Computed values

| crystal | symmetry | method | volume per atom [Å³ per atom] | expt. |
|---|---|---|---|---|
| Sc4PtNi2Ge | R-3m | MACE-MPA-0 (machine-learned potential) | 17.1 | - |
| WC-type MoP | - | GGA-PBEsol | 14.1 | volume 14.35 Å³/atom (diffraction) |
| Au8Rh | I4/mmm, tetragonal | SOGGA | 16.3 | - |
| Ag2AsSbSe4 | Imma, orthorhombic | PET-MAD-S 1.6 (machine-learned potential) | 22.7 | - |